When HfZrTi2Cr2Ru2 in P-4m2 is calculated with SevenNet-l3i5 (machine-learned potential) (remark: without LO-TO splitting), the maximum zone-center phonon frequency (no LO-TO splitting) is 234 1/cm.
When Sn7Si5 in Pm is calculated with PET-MAD-S 1.6 (machine-learned potential) (remark: without LO-TO splitting), the maximum zone-center phonon frequency (no LO-TO splitting) is 447 1/cm.
We ran PET-MAD-S 1.6 (machine-learned potential) on YScSe in P4/nmm (remark: without LO-TO splitting) and found that its maximum zone-center phonon frequency (no LO-TO splitting) is 316 1/cm.
When carbon bisulfide in P4$_2$/mnm (+2.25% biaxial strain in the (001) plane) is calculated with PET-OMAD-S+D3(BJ) (machine-learned potential) (remark: doubtful: it relaxed to a cell whose proportions differ from the given one's by over 8%; without LO-TO splitting), the maximum zone-center phonon frequency (no LO-TO splitting) is 1517 1/cm. Experiment gives unstrained CS2 (Cmce) a highest zone-centre phonon of 1530 cm⁻¹ (ATR infrared).
When ordered Sn$_{0.2}$Si$_{0.8}$C in Cm is calculated with GFN1-xTB (tight binding) (remark: without LO-TO splitting), the maximum zone-center phonon frequency (no LO-TO splitting) is 833 1/cm.
We ran SevenNet-0 (machine-learned potential) on La$_4$Au$_3$Zn in Pmm2 (remark: without LO-TO splitting) and found that its maximum zone-center phonon frequency (no LO-TO splitting) is 115 1/cm.
When Nb2WRe5 in Imm2 is calculated with MACE-MPA-0 (machine-learned potential) (remark: without LO-TO splitting), the maximum zone-center phonon frequency (no LO-TO splitting) is 231 1/cm.
We ran MACE-MPA-0 (machine-learned potential) on CdTlSbS in R3m (remark: without LO-TO splitting) and found that its maximum zone-center phonon frequency (no LO-TO splitting) is 207 1/cm.
We ran PET-OMat-S (machine-learned potential) on NbIrSi in F$\bar{4}$3m (remark: without LO-TO splitting) and found that its maximum zone-center phonon frequency (no LO-TO splitting) is 285 1/cm.
We ran PBEsol on ordered Ca$_2$NBr$_{0.5}$I$_{0.5}$ in R$\bar{3}$m (remark: without LO-TO splitting) and found that its maximum zone-center phonon frequency (no LO-TO splitting) is 476 1/cm.
When Ta$_2$MoO$_8$ in Cmm2 is calculated with PET-MAD-S 1.6 (machine-learned potential) (remark: without LO-TO splitting), the maximum zone-center phonon frequency (no LO-TO splitting) is 900 1/cm.
We ran PBEsol on CrGa$_3$ in I4/mmm (remark: not the ground state; without LO-TO splitting) and found that its maximum zone-center phonon frequency (no LO-TO splitting) is 229 1/cm.